Relaxed structures from a DFT study of interstitial Si in Sb2Se3 (Pnma)

They can include metastable forms and reference structures, such as a clean host or a free molecule. Learned potentials proposed many of the starting structures, and made any amorphous part.

A periodic cell (Sb48Se72Si, charge +1, atomic moments summing to 0.5 μB), relaxed in r2SCAN+rVV10:
121
Lattice="0 11.9659 11.609 0 11.9659 -11.609 -12.0115 0 11.609" pbc="T T T"
Se -0.58 11.006 -7.348
Se -0.597 14.993 -7.307
Sb -1.72 13.003 -5.363
Sb -1.731 8.984 -5.343
Sb -6.234 10.966 -4.099
Se -2.493 7.035 -3.551
Se -2.495 10.976 -3.579
Se -2.51 14.965 -3.562
Se -8.46 10.908 -2.236
Sb -0.292 18.946 -2.077
Sb -0.318 11.003 -1.991
Sb -0.315 14.971 -2.006
Sb -0.193 3.254 -1.905
Sb -0.333 7.049 -1.886
Se -5.377 8.979 -1.458
Se -5.299 12.966 -1.505
Se -5.361 16.979 -1.489
Se -1.522 12.979 -0.66
Se -1.5 16.98 -0.677
Se -1.574 5.097 -0.607
Se -1.545 9.047 -0.622
Se -1.541 20.858 -0.597
Sb -7.738 8.921 -0.364
Sb -7.637 12.96 -0.387
Sb -4.262 7.016 0.442
Sb -4.227 10.974 0.432
Sb -4.226 14.962 0.421
Sb -4.273 18.955 0.476
Se -10.334 11.02 0.81
Se -6.638 6.976 1.515
Se -6.613 10.978 1.488
Se -6.614 14.958 1.472
Sb -11.645 13.008 2.158
Se -3.448 12.977 2.24
Se -3.473 5.013 2.276
Se -3.462 8.988 2.259
Se -3.453 16.946 2.256
Se -3.455 20.954 2.308
Se -9.449 9.012 3.528
Se -9.431 13.036 3.583
Se -9.476 17.014 3.561
Sb -5.615 9.003 3.85
Sb -5.597 12.981 3.841
Sb -5.607 16.945 3.843
Sb -5.681 20.9 3.751
Sb -5.637 5.026 3.855
Se -0.579 18.974 4.214
Se -0.631 7.023 4.344
Se -0.628 11.01 4.289
Se -0.642 14.975 4.333
Se -4.486 3.015 5.191
Se -4.447 7.019 5.208
Se -4.431 10.991 5.191
Se -4.422 14.955 5.212
Se -4.476 18.942 5.192
Se -4.537 22.956 5.197
Sb -10.231 6.926 5.34
Sb -10.212 15.025 5.341
Sb -10.24 10.954 5.401
Sb -10.261 19.051 5.414
Sb -1.688 8.983 6.176
Sb -1.691 13.095 6.216
Sb -1.749 5.02 6.267
Sb -1.731 16.99 6.278
Se -7.574 1.015 6.445
Se -7.528 5 6.442
Se -7.536 8.996 6.441
Se -7.518 12.965 6.447
Se -7.516 16.931 6.447
Se -7.555 20.908 6.413
Se -11.313 5.056 7.23
Se -11.327 8.983 7.237
Se -11.35 12.978 7.286
Se -11.373 16.986 7.314
Sb -6.334 3.008 7.796
Sb -6.365 7.002 7.822
Sb -6.356 10.967 7.822
Sb -6.33 14.939 7.808
Sb -6.341 18.931 7.788
Se -2.498 7.01 8.031
Se -2.571 10.971 8.04
Se -2.4 15.043 8.078
Se -8.505 3.002 9.364
Se -8.543 6.992 9.367
Se -8.525 10.974 9.384
Se -8.507 14.946 9.368
Se -8.515 18.931 9.375
Si -1.203 10.811 9.842
Se -5.368 8.979 10.139
Se -5.349 12.963 10.164
Se -5.348 16.942 10.154
Sb -7.766 4.955 11.138
Sb -7.746 8.962 11.185
Se -1.654 12.61 11.16
Sb -7.738 12.954 11.192
Sb -7.756 16.946 11.157
Sb -4.28 11.012 12.135
Sb -4.259 14.997 12.097
Se -10.525 3.069 12.24
Se -10.483 7.028 12.222
Se -10.481 10.983 12.224
Se -10.46 14.946 12.184
Se -10.497 18.948 12.228
Se -6.634 14.965 13.148
Se -6.64 6.988 13.166
Se -6.693 10.972 13.192
Sb -11.662 16.952 13.509
Sb -11.643 5.045 13.615
Sb -11.666 9.015 13.607
Sb -11.665 12.982 13.553
Sb -11.679 20.859 13.755
Se -3.498 12.954 13.936
Se -9.487 8.987 15.149
Se -9.483 12.996 15.113
Se -9.474 16.948 15.088
Sb -5.716 13.026 15.395
Sb -10.249 11.031 16.938
Sb -10.214 15.01 16.908
Se -11.298 13.022 18.795
Se -11.351 9.042 18.888
Sb -10.942 12.031 21.617

A periodic cell (Sb24Se36Si, charge +4), relaxed in HSE06:
61
Lattice="0 0 -11.609 0 -11.9659 0 -12.0115 0 0" pbc="T T T"
Sb -3.862 -8.96 -11.47
Sb -4.277 -4.97 -11.206
Sb -4.276 -0.992 -11.206
Se -10.516 -9.033 -10.955
Se -10.568 -5.001 -10.914
Se -10.552 -1.045 -10.922
Se -6.628 -4.991 -10.156
Se -6.625 -1.019 -10.149
Se -6.827 -8.99 -9.896
Sb -11.736 -3.01 -9.586
Sb -11.761 -11.101 -9.506
Se -3.571 -10.853 -9.498
Se -3.567 -7.09 -9.501
Sb -11.785 -6.892 -9.485
Se -3.448 -2.999 -9.417
Si -8.963 -8.987 -9.29
Se -9.479 -10.884 -8.111
Se -9.478 -7.087 -8.135
Se -9.557 -2.991 -8.02
Sb -5.621 -10.958 -7.757
Sb -5.548 -2.988 -7.85
Sb -5.617 -6.964 -7.745
Se -0.564 -5.054 -7.355
Se -0.581 -0.942 -7.332
Se -0.638 -8.966 -7.221
Se -4.463 -8.962 -6.431
Se -4.411 -4.973 -6.445
Se -4.432 -0.995 -6.448
Sb -10.308 -4.823 -6.137
Sb -10.318 -1.153 -6.144
Sb -10.413 -8.972 -5.924
Sb -1.779 -10.952 -5.421
Sb -1.782 -6.931 -5.413
Se -7.532 -11.021 -5.221
Se -7.523 -7.02 -5.229
Se -7.531 -3.033 -5.165
Sb -1.857 -2.957 -5.237
Se -11.303 -2.996 -4.423
Se -11.414 -10.968 -4.322
Se -11.405 -6.955 -4.331
Sb -6.398 -9.013 -3.879
Sb -6.37 -1.025 -3.868
Sb -6.383 -5.033 -3.847
Se -2.519 -8.951 -3.619
Se -2.382 -4.936 -3.545
Se -2.384 -1.002 -3.542
Se -8.536 -8.991 -2.293
Sb -0.361 -8.922 -2.183
Se -8.511 -5.026 -2.245
Se -8.492 -0.979 -2.249
Sb -0.272 -4.918 -1.786
Sb -0.259 -0.989 -1.795
Se -5.365 -3.001 -1.506
Se -5.331 -10.887 -1.411
Se -5.352 -7.075 -1.428
Se -1.47 -6.962 -0.654
Se -1.422 -10.893 -0.642
Se -1.557 -2.943 -0.591
Sb -7.757 -11.023 -0.538
Sb -7.769 -6.969 -0.54
Sb -7.664 -3.01 -0.367

A periodic cell (Sb24Se36Si, charge +3, net moment 1 μB), relaxed in HSE06:
61
Lattice="0 0 -11.609 0 -11.9659 0 -12.0115 0 0" pbc="T T T"
Sb -3.945 -8.963 -11.243
Sb -4.288 -4.978 -11.215
Sb -4.287 -0.986 -11.22
Se -10.505 -9.036 -10.966
Se -10.577 -4.996 -10.912
Se -10.559 -1.045 -10.92
Se -6.628 -5.002 -10.146
Se -6.624 -1.005 -10.145
Se -6.809 -8.986 -9.942
Sb -11.748 -3.007 -9.575
Sb -11.771 -11.096 -9.522
Sb -11.795 -6.897 -9.494
Se -3.472 -10.947 -9.419
Se -3.461 -6.999 -9.418
Se -3.46 -2.997 -9.426
Si -8.948 -8.987 -9.297
Se -9.488 -10.878 -8.117
Se -9.486 -7.087 -8.142
Se -9.556 -2.994 -8.034
Sb -5.578 -10.965 -7.77
Sb -5.569 -6.947 -7.765
Sb -5.561 -2.98 -7.847
Se -0.557 -5.06 -7.371
Se -0.566 -0.932 -7.345
Se -0.64 -8.962 -7.216
Se -4.445 -8.957 -6.431
Se -4.427 -4.947 -6.423
Se -4.443 -1.003 -6.424
Sb -10.293 -4.828 -6.146
Sb -10.301 -1.158 -6.15
Sb -10.411 -8.971 -5.919
Sb -1.774 -10.946 -5.419
Sb -1.779 -6.935 -5.41
Se -7.531 -11.017 -5.216
Se -7.522 -7.027 -5.226
Se -7.56 -3.036 -5.193
Sb -1.847 -2.957 -5.239
Se -11.291 -3.001 -4.437
Se -11.408 -10.966 -4.327
Se -11.402 -6.953 -4.333
Sb -6.394 -9.016 -3.862
Sb -6.396 -1.027 -3.857
Sb -6.405 -5.04 -3.841
Se -2.534 -8.951 -3.63
Se -2.369 -4.93 -3.547
Se -2.37 -1.004 -3.544
Se -8.542 -8.994 -2.304
Se -8.545 -4.999 -2.255
Se -8.531 -1.02 -2.257
Sb -0.409 -8.922 -2.141
Sb -0.255 -4.91 -1.767
Sb -0.244 -0.998 -1.783
Se -5.343 -10.952 -1.504
Se -5.364 -7.018 -1.505
Se -5.368 -3.003 -1.503
Se -1.51 -6.946 -0.665
Sb -7.731 -11.036 -0.576
Se -1.462 -10.908 -0.647
Sb -7.748 -6.965 -0.575
Se -1.561 -2.941 -0.587
Sb -7.678 -3.013 -0.391

A periodic cell (Sb24Se36Si, charge +2), relaxed in HSE06:
61
Lattice="0 0 -11.609 0 -11.9659 0 -12.0115 0 0" pbc="T T T"
Sb -4.335 -8.963 -11.172
Sb -4.291 -1.009 -11.2
Sb -4.254 -4.966 -11.142
Se -10.517 -8.896 -11.025
Se -10.385 -4.992 -11.024
Se -10.565 -1.085 -10.822
Sb -0.837 -9.878 -10.146
Se -6.658 -8.959 -10.102
Se -6.616 -4.984 -10.118
Se -6.634 -1.01 -10.139
Sb -11.565 -6.905 -9.693
Sb -11.697 -3.155 -9.649
Se -3.552 -11.003 -9.396
Se -3.459 -6.97 -9.392
Se -3.459 -2.98 -9.394
Si -11.313 -11.706 -9.118
Se -9.509 -3.101 -8.051
Se -9.464 -10.974 -8.041
Se -9.509 -7.024 -8.025
Sb -5.571 -6.936 -7.807
Sb -5.572 -2.947 -7.786
Sb -5.643 -10.935 -7.628
Se -0.465 -0.935 -7.512
Se -0.632 -9 -7.157
Se -0.619 -4.994 -7.222
Se -4.43 -8.932 -6.416
Se -4.456 -4.936 -6.425
Se -4.427 -0.96 -6.404
Sb -10.207 -5.056 -6.301
Sb -10.172 -1.163 -6.211
Sb -10.269 -9.007 -6.147
Sb -1.715 -6.966 -5.444
Sb -1.739 -10.907 -5.299
Se -7.504 -10.998 -5.187
Se -7.53 -7.018 -5.186
Sb -1.764 -3.071 -5.248
Se -7.542 -2.989 -5.18
Se -11.347 -2.944 -4.361
Se -11.356 -11.025 -4.32
Se -11.384 -7.02 -4.324
Sb -6.423 -8.982 -3.771
Sb -6.44 -5.022 -3.801
Sb -6.417 -1.038 -3.772
Se -2.475 -8.98 -3.598
Se -2.443 -4.95 -3.552
Se -2.461 -1.013 -3.48
Se -8.556 -8.99 -2.215
Sb -0.255 -8.86 -2.159
Se -8.546 -4.993 -2.231
Se -8.541 -0.99 -2.202
Sb -0.271 -1.072 -2.065
Sb -0.286 -4.959 -1.933
Se -5.405 -10.957 -1.467
Se -5.384 -6.98 -1.52
Se -5.375 -3.003 -1.506
Se -1.562 -10.929 -0.836
Se -1.507 -6.94 -0.747
Se -1.458 -3.006 -0.609
Sb -7.727 -6.981 -0.456
Sb -7.745 -10.983 -0.403
Sb -7.696 -3.006 -0.412

A periodic cell (Sb24Se36Si, charge +1, net moment 1 μB), relaxed in HSE06:
61
Lattice="0 0 -11.609 0 -11.9659 0 -12.0115 0 0" pbc="T T T"
Sb -4.324 -8.975 -11.177
Sb -4.28 -0.998 -11.208
Se -10.522 -8.884 -11.08
Sb -4.248 -4.968 -11.139
Se -10.385 -4.971 -11.049
Se -10.56 -1.074 -10.837
Sb -0.847 -9.849 -10.109
Se -6.66 -8.966 -10.089
Se -6.62 -4.992 -10.107
Se -6.631 -1.001 -10.134
Sb -11.559 -6.899 -9.718
Sb -11.732 -3.167 -9.661
Se -3.555 -10.994 -9.386
Se -3.459 -6.972 -9.387
Se -3.468 -2.976 -9.385
Si -11.313 -11.693 -9.145
Se -9.465 -10.966 -8.058
Se -9.505 -3.115 -8.08
Se -9.5 -7.035 -8.033
Sb -5.578 -6.934 -7.815
Sb -5.582 -2.944 -7.776
Sb -5.67 -10.93 -7.659
Se -0.465 -0.929 -7.529
Se -0.611 -4.993 -7.258
Se -0.629 -9.002 -7.15
Se -4.448 -8.94 -6.425
Se -4.464 -4.934 -6.424
Se -4.448 -0.949 -6.406
Sb -10.205 -5.056 -6.328
Sb -10.178 -1.174 -6.238
Sb -10.266 -9.006 -6.139
Sb -1.714 -6.978 -5.429
Sb -1.731 -10.907 -5.289
Sb -1.758 -3.072 -5.258
Se -7.517 -11.005 -5.172
Se -7.527 -7.023 -5.175
Se -7.541 -2.993 -5.166
Se -11.345 -2.947 -4.377
Se -11.351 -11.031 -4.31
Se -11.38 -7.017 -4.33
Sb -6.416 -8.993 -3.772
Sb -6.43 -5.03 -3.786
Sb -6.411 -1.038 -3.773
Se -2.471 -8.966 -3.594
Se -2.453 -4.94 -3.552
Se -2.456 -1.02 -3.48
Se -8.544 -8.991 -2.211
Se -8.542 -4.996 -2.222
Se -8.533 -0.993 -2.184
Sb -0.245 -8.871 -2.125
Sb -0.262 -1.079 -2.078
Sb -0.297 -4.958 -1.919
Se -5.389 -10.96 -1.454
Se -5.374 -6.973 -1.516
Se -5.367 -3.001 -1.502
Se -1.551 -10.926 -0.812
Se -1.518 -6.935 -0.727
Se -1.471 -3.016 -0.578
Sb -7.749 -10.991 -0.385
Sb -7.729 -6.988 -0.449
Sb -7.691 -3.006 -0.397

A periodic cell (Sb24Se36Si), relaxed in HSE06:
61
Lattice="0 0 -11.609 0 -11.9659 0 -12.0115 0 0" pbc="T T T"
Sb -4.281 -0.995 -11.357
Sb -4.306 -8.941 -11.194
Sb -4.389 -4.991 -11.182
Se -10.501 -8.966 -10.992
Se -10.536 -4.986 -10.992
Se -10.615 -1.006 -10.883
Se -6.642 -9.021 -10.146
Se -6.728 -5.027 -10.08
Se -6.955 -1.022 -10.086
Sb -11.646 -6.977 -9.699
Se -3.409 -10.986 -9.502
Sb -11.795 -3.137 -9.471
Se -3.494 -3.015 -9.476
Sb -11.727 -10.908 -9.436
Se -3.47 -7.024 -9.421
Se -9.528 -10.95 -8.076
Se -9.558 -7.001 -8.084
Se -9.589 -2.977 -8.112
Sb -5.526 -10.993 -7.909
Sb -5.601 -2.984 -7.888
Sb -5.6 -6.99 -7.842
Se -0.628 -4.949 -7.372
Se -0.634 -0.962 -7.361
Se -0.651 -9.008 -7.314
Se -4.464 -9.006 -6.496
Se -4.491 -4.971 -6.508
Se -4.458 -1.012 -6.509
Sb -10.252 -8.987 -6.26
Sb -10.294 -5 -6.281
Sb -10.311 -1.023 -6.244
Sb -1.693 -10.787 -5.455
Sb -1.794 -6.899 -5.405
Se -7.533 -7.063 -5.288
Sb -1.759 -2.939 -5.34
Se -7.568 -11.048 -5.243
Se -7.6 -3.048 -5.236
Se -11.383 -6.944 -4.502
Se -11.364 -10.941 -4.439
Se -11.384 -2.934 -4.377
Sb -6.464 -9.046 -3.858
Sb -6.513 -5.056 -3.851
Sb -6.447 -1.067 -3.873
Se -2.373 -8.859 -3.635
Se -2.444 -4.986 -3.64
Se -2.772 -1.135 -3.563
Se -8.584 -9.018 -2.318
Se -8.608 -5.054 -2.291
Se -8.509 -1.069 -2.202
Sb -0.246 -5.026 -2.078
Sb -0.2 -8.74 -1.945
Se -5.442 -7.022 -1.578
Se -5.392 -11.025 -1.534
Se -5.41 -3.022 -1.472
Sb -11.741 -0.31 -1.538
Si -2.051 -1.42 -1.386
Se -1.518 -10.57 -0.704
Se -1.509 -6.882 -0.72
Sb -7.834 -7.047 -0.618
Se -1.696 -3.51 -0.561
Sb -7.707 -11.097 -0.351
Sb -7.714 -2.961 -0.263

A periodic cell (Sb24Se36Si, charge +4), relaxed in DD-RSH-CAM:
61
Lattice="0 0 -11.609 0 -11.9659 0 -12.0115 0 0" pbc="T T T"
Sb -3.856 -8.961 -11.469
Sb -4.272 -4.972 -11.208
Sb -4.271 -0.992 -11.206
Se -10.514 -9.035 -10.958
Se -10.565 -5.006 -10.917
Se -10.547 -1.044 -10.925
Se -6.631 -4.993 -10.149
Se -6.628 -1.016 -10.141
Se -6.821 -8.99 -9.896
Sb -11.745 -3.011 -9.588
Sb -11.773 -11.096 -9.509
Se -3.56 -10.856 -9.49
Se -3.556 -7.087 -9.494
Sb -11.801 -6.902 -9.491
Se -3.441 -3 -9.41
Si -8.963 -8.987 -9.289
Se -9.479 -10.888 -8.108
Se -9.48 -7.084 -8.134
Se -9.549 -2.991 -8.026
Sb -5.558 -2.988 -7.851
Sb -5.627 -10.96 -7.751
Sb -5.623 -6.963 -7.738
Se -0.573 -5.049 -7.358
Se -0.591 -0.946 -7.334
Se -0.641 -8.967 -7.23
Se -4.462 -8.962 -6.42
Se -4.413 -4.969 -6.432
Se -4.435 -0.998 -6.436
Sb -10.304 -4.824 -6.137
Sb -10.316 -1.151 -6.144
Sb -10.402 -8.972 -5.935
Sb -1.786 -10.955 -5.418
Sb -1.789 -6.927 -5.412
Se -7.533 -11.024 -5.226
Se -7.523 -7.02 -5.236
Se -7.533 -3.033 -5.175
Sb -1.861 -2.958 -5.238
Se -11.301 -2.995 -4.413
Se -11.411 -10.97 -4.317
Se -11.402 -6.952 -4.328
Sb -6.389 -9.013 -3.881
Sb -6.375 -5.03 -3.85
Sb -6.361 -1.03 -3.873
Se -2.522 -8.95 -3.612
Se -2.388 -4.938 -3.537
Se -2.388 -1.001 -3.534
Se -8.544 -8.989 -2.3
Se -8.521 -5.019 -2.252
Se -8.5 -0.982 -2.257
Sb -0.351 -8.92 -2.191
Sb -0.259 -4.917 -1.781
Sb -0.246 -0.987 -1.79
Se -5.363 -3.001 -1.516
Se -5.328 -10.895 -1.425
Se -5.351 -7.068 -1.442
Se -1.42 -10.887 -0.634
Se -1.47 -6.963 -0.648
Se -1.554 -2.941 -0.583
Sb -7.758 -11.023 -0.54
Sb -7.772 -6.967 -0.543
Sb -7.671 -3.009 -0.374

A periodic cell (Sb24Se36Si, charge +3, net moment 1 μB), relaxed in DD-RSH-CAM:
61
Lattice="0 0 -11.609 0 -11.9659 0 -12.0115 0 0" pbc="T T T"
Sb -3.933 -8.965 -11.254
Sb -4.283 -4.98 -11.214
Sb -4.28 -0.987 -11.218
Se -10.499 -9.038 -10.971
Se -10.574 -5 -10.915
Se -10.555 -1.043 -10.924
Se -6.631 -5.003 -10.139
Se -6.628 -1.004 -10.138
Se -6.796 -8.987 -9.945
Sb -11.756 -3.008 -9.576
Sb -11.783 -11.089 -9.527
Sb -11.812 -6.908 -9.502
Se -3.469 -10.944 -9.413
Se -3.458 -7.003 -9.413
Se -3.457 -2.998 -9.417
Si -8.945 -8.987 -9.296
Se -9.486 -10.882 -8.114
Se -9.487 -7.083 -8.141
Se -9.547 -2.994 -8.041
Sb -5.589 -10.965 -7.764
Sb -5.58 -6.946 -7.757
Sb -5.574 -2.981 -7.846
Se -0.569 -5.055 -7.375
Se -0.576 -0.937 -7.349
Se -0.643 -8.962 -7.224
Se -4.446 -8.957 -6.422
Se -4.429 -4.945 -6.414
Se -4.445 -1.004 -6.416
Sb -10.291 -4.828 -6.148
Sb -10.299 -1.158 -6.15
Sb -10.399 -8.971 -5.932
Sb -1.781 -10.95 -5.416
Sb -1.786 -6.93 -5.41
Se -7.531 -11.019 -5.223
Se -7.522 -7.027 -5.234
Se -7.557 -3.036 -5.2
Sb -1.85 -2.957 -5.24
Se -11.289 -3.001 -4.423
Se -11.405 -10.967 -4.322
Se -11.399 -6.951 -4.33
Sb -6.385 -9.017 -3.867
Sb -6.383 -1.029 -3.861
Sb -6.394 -5.038 -3.845
Se -2.536 -8.95 -3.623
Se -2.377 -4.931 -3.539
Se -2.377 -1.003 -3.535
Se -8.549 -8.993 -2.312
Se -8.552 -4.997 -2.263
Se -8.537 -1.02 -2.264
Sb -0.397 -8.921 -2.149
Sb -0.244 -4.907 -1.761
Sb -0.232 -0.998 -1.778
Se -5.336 -10.95 -1.511
Se -5.361 -7.02 -1.512
Se -5.366 -3.003 -1.51
Se -1.51 -6.951 -0.658
Sb -7.734 -11.035 -0.577
Se -1.461 -10.897 -0.636
Sb -7.752 -6.965 -0.574
Se -1.561 -2.939 -0.576
Sb -7.687 -3.013 -0.396

A periodic cell (Sb24Se36Si, charge +2), relaxed in DD-RSH-CAM:
61
Lattice="0 0 -11.609 0 -11.9659 0 -12.0115 0 0" pbc="T T T"
Sb -4.334 -8.961 -11.172
Sb -4.283 -1.011 -11.201
Sb -4.248 -4.966 -11.142
Se -10.515 -8.904 -11.036
Se -10.387 -4.995 -11.03
Se -10.56 -1.08 -10.828
Sb -0.849 -9.878 -10.142
Se -6.664 -8.959 -10.095
Se -6.619 -4.984 -10.113
Se -6.634 -1.01 -10.134
Sb -11.578 -6.913 -9.699
Sb -11.71 -3.152 -9.651
Se -3.544 -11.003 -9.39
Se -3.453 -6.971 -9.386
Se -3.451 -2.979 -9.387
Si -11.311 -11.704 -9.122
Se -9.501 -3.099 -8.059
Se -9.459 -10.974 -8.043
Se -9.506 -7.03 -8.032
Sb -5.58 -6.935 -7.804
Sb -5.582 -2.945 -7.784
Sb -5.654 -10.932 -7.618
Se -0.467 -0.937 -7.516
Se -0.634 -9.001 -7.156
Se -0.624 -4.993 -7.23
Se -4.43 -8.929 -6.407
Se -4.456 -4.933 -6.416
Se -4.427 -0.958 -6.395
Sb -10.204 -5.055 -6.303
Sb -10.163 -1.163 -6.21
Sb -10.262 -9.004 -6.145
Sb -1.722 -6.966 -5.438
Sb -1.743 -10.91 -5.301
Se -7.506 -10.998 -5.193
Se -7.53 -7.018 -5.193
Sb -1.767 -3.073 -5.249
Se -7.541 -2.988 -5.189
Se -11.341 -2.949 -4.358
Se -11.352 -11.028 -4.313
Se -11.378 -7.013 -4.32
Sb -6.414 -8.981 -3.771
Sb -6.43 -5.021 -3.804
Sb -6.407 -1.039 -3.773
Se -2.479 -8.978 -3.593
Se -2.45 -4.953 -3.544
Se -2.465 -1.013 -3.476
Se -8.563 -8.99 -2.221
Sb -0.243 -8.864 -2.158
Se -8.552 -4.992 -2.238
Se -8.548 -0.99 -2.208
Sb -0.262 -1.071 -2.066
Sb -0.274 -4.957 -1.928
Se -5.402 -10.957 -1.472
Se -5.382 -6.979 -1.528
Se -5.371 -3.003 -1.511
Se -1.571 -10.929 -0.842
Se -1.506 -6.94 -0.74
Se -1.461 -3.004 -0.601
Sb -7.734 -6.98 -0.456
Sb -7.751 -10.983 -0.403
Sb -7.703 -3.005 -0.413

A periodic cell (Sb24Se36Si, charge +1, net moment 1 μB), relaxed in DD-RSH-CAM:
61
Lattice="0 0 -11.609 0 -11.9659 0 -12.0115 0 0" pbc="T T T"
Sb -4.324 -8.972 -11.176
Sb -4.273 -1 -11.209
Se -10.521 -8.891 -11.087
Se -10.388 -4.976 -11.056
Sb -4.24 -4.969 -11.14
Se -10.557 -1.074 -10.847
Sb -0.859 -9.857 -10.11
Se -6.666 -8.965 -10.081
Se -6.623 -4.991 -10.102
Se -6.633 -1 -10.128
Sb -11.575 -6.902 -9.724
Sb -11.749 -3.166 -9.662
Se -3.548 -10.995 -9.38
Se -3.454 -6.973 -9.381
Se -3.461 -2.976 -9.379
Si -11.311 -11.698 -9.149
Se -9.461 -10.97 -8.062
Se -9.501 -3.113 -8.085
Se -9.498 -7.039 -8.04
Sb -5.588 -6.932 -7.813
Sb -5.591 -2.943 -7.774
Sb -5.681 -10.927 -7.649
Se -0.465 -0.932 -7.528
Se -0.615 -4.991 -7.261
Se -0.631 -9.002 -7.153
Se -4.449 -8.936 -6.415
Se -4.463 -4.932 -6.415
Se -4.447 -0.946 -6.396
Sb -10.199 -5.055 -6.328
Sb -10.168 -1.173 -6.233
Sb -10.259 -9.002 -6.139
Sb -1.721 -6.978 -5.423
Sb -1.735 -10.912 -5.294
Sb -1.759 -3.074 -5.256
Se -7.518 -11.005 -5.179
Se -7.528 -7.023 -5.183
Se -7.538 -2.992 -5.175
Se -11.338 -2.95 -4.366
Se -11.346 -11.033 -4.305
Se -11.372 -7.011 -4.327
Sb -6.407 -8.992 -3.773
Sb -6.42 -5.03 -3.788
Sb -6.398 -1.039 -3.774
Se -2.474 -8.964 -3.588
Se -2.46 -4.946 -3.543
Se -2.46 -1.015 -3.475
Se -8.551 -8.992 -2.217
Se -8.548 -4.994 -2.229
Se -8.54 -0.994 -2.191
Sb -0.228 -8.871 -2.128
Sb -0.249 -1.072 -2.077
Sb -0.284 -4.96 -1.915
Se -5.388 -10.96 -1.46
Se -5.37 -6.971 -1.524
Se -5.363 -3 -1.509
Se -1.562 -10.923 -0.824
Se -1.517 -6.933 -0.715
Se -1.471 -3.014 -0.576
Sb -7.758 -10.992 -0.386
Sb -7.738 -6.986 -0.447
Sb -7.698 -3.005 -0.398

A periodic cell (Sb24Se36Si), relaxed in DD-RSH-CAM:
61
Lattice="0 0 -11.609 0 -11.9659 0 -12.0115 0 0" pbc="T T T"
Sb -4.331 -0.987 -11.297
Sb -4.31 -8.943 -11.218
Sb -4.355 -4.972 -11.201
Se -10.527 -8.981 -10.992
Se -10.523 -5.016 -11.011
Se -10.572 -1.035 -10.867
Se -6.66 -8.994 -10.169
Se -6.718 -5.022 -10.115
Se -6.877 -1.008 -10.062
Sb -11.666 -6.99 -9.682
Se -3.442 -10.982 -9.488
Sb -11.778 -3.128 -9.507
Se -3.516 -2.991 -9.461
Sb -11.752 -10.953 -9.432
Se -3.488 -7.01 -9.423
Se -9.529 -10.979 -8.085
Se -9.557 -7.001 -8.077
Se -9.568 -3.016 -8.112
Sb -5.596 -10.973 -7.919
Sb -5.67 -2.964 -7.916
Sb -5.612 -6.972 -7.825
Se -0.645 -0.991 -7.376
Se -0.667 -9.036 -7.327
Se -0.653 -4.963 -7.329
Se -4.481 -8.984 -6.483
Se -4.507 -4.948 -6.497
Se -4.517 -0.991 -6.518
Sb -10.276 -8.992 -6.28
Sb -10.3 -5.011 -6.255
Sb -10.312 -1.044 -6.256
Sb -1.749 -10.851 -5.38
Sb -1.799 -6.948 -5.391
Sb -1.744 -3.008 -5.361
Se -7.58 -11.033 -5.252
Se -7.547 -7.045 -5.257
Se -7.6 -3.047 -5.249
Se -11.373 -6.985 -4.495
Se -11.377 -10.985 -4.43
Se -11.38 -2.957 -4.359
Sb -6.433 -9.039 -3.864
Sb -6.46 -5.04 -3.867
Sb -6.404 -1.057 -3.94
Se -2.392 -8.893 -3.593
Se -2.44 -5.013 -3.622
Se -2.752 -1.101 -3.575
Se -8.574 -9.019 -2.3
Se -8.576 -5.009 -2.276
Se -8.502 -1.054 -2.249
Sb -0.238 -5.04 -2.026
Sb -0.186 -8.738 -1.887
Se -5.407 -11.003 -1.551
Se -5.428 -7.004 -1.584
Sb -11.598 -0.268 -1.573
Se -5.401 -3.008 -1.502
Si -1.99 -1.293 -1.387
Se -1.506 -10.64 -0.705
Se -1.535 -6.887 -0.67
Sb -7.807 -7.025 -0.562
Se -1.674 -3.434 -0.577
Sb -7.745 -11.047 -0.424
Sb -7.734 -2.994 -0.351
